revPBE+D3 predicts that a sheet of BiSbSTe2 [R3m] (1 layer) (remark: doubtful) has an electron affinity χ of 5.1 eV.
HSE06 hybrid DFT predicts that the wurtzite aluminium phosphide(11-20) surface (3.9 Å film) has a computed E_g of 3.0 eV. As measured, bulk AlP (phase not stated) has a band gap of 2.45 eV (approximate).
GGA-PBE gives the SiGe(11-20) surface [P3m1, #156] (4.0 Å film, hydrogen-capped) an electron affinity χ of 2.9 eV.
LAK predicts that titanium-site tantalum (TaTi) in Sn2TiS6 [P-3m1, #164] (1 in 4) has a largest single-site spin moment (m_max) of 0.243 μ_B.
HSE06 hybrid DFT gives MnAlO3 [P-1] a computed widest band gap in the vicinity of the Fermi level of 3.468 eV, a computed energy of the lowest unoccupied state relative to the highest occupied state of 3.468 eV and a largest single-site spin moment (m_max) of 3.261 μ_B.
DFT-LDA predicts that the Ge5Si2C3(11-20) surface [R3m, #160] (3.5 Å film) has a computed E_g of 0.0 eV.
rev-vdW-DF2 gives a two-dimensional structure of CdI2-type hafnium diselenide (1 layer) a conduction-band effective mass of 0.31 m_0.
MACE-MPA-0 (machine-learned potential) predicts that a two-dimensional structure of stannous oxide (SnO) [Pmn2_1, #31] (1 layer) (remark: doubtful: it includes the strain energy of another functional's geometry) has a formation energy of -1.3 eV atom⁻¹.
PBE0@PBE predicts that orthorhombic germanium monosulfide has a computed widest band gap in the vicinity of the Fermi level of 2.397 eV and a computed energy of the lowest unoccupied state relative to the highest occupied state of 2.397 eV. In experiments on it, the band gap is 1.65 eV.
GGA-PBEsol predicts that the (10-11) surface of GST124 (GeSb2Te4) [R-3m, #166] (7.3 Å film) has a vacuum work function of 4.8 eV.
HSE03 gives hafnia (HfO2) [P4_2/nmc, #137] a computed min. direct gap of 6.192 eV. Measurements on HfO2 (monoclinic, P21/c) find a smallest direct gap of 5.61 eV (powder, 300 K, diffuse reflectance).
HSE06@PBE gives the (0001) surface of hexagonal La2O3 [P-3m1] (6.0 Å film) an electron affinity χ of 1.3 eV. When La2O3 (P-3m1) is measured, the electron affinity is 1.9 eV.
PBE+D3 predicts that Sb2SeSI2 [Pmc2_1, #26] has a volume per atom of 32 Å³/atom.
GGA-PBEsol gives LaYN2 [P4/mmm] a LaN–YN mixing energy (Fm-3m endmembers as reference) of 86.81 meV/atom.
revTPSS gives the (001) surface of lithium aluminum oxide (LiAlO2) [P4_12_12, #92] (11.0 Å film) (remark: doubtful: it includes the strain energy of another functional's geometry) a surface energy per unit area of 1.7 J m-2.
r2SCAN meta-GGA gives Sn2TiS3Se3 [P3m1, #156] (remark: doubtful: it includes the strain energy of another functional's geometry) a formation energy of -0.7 eV atom⁻¹.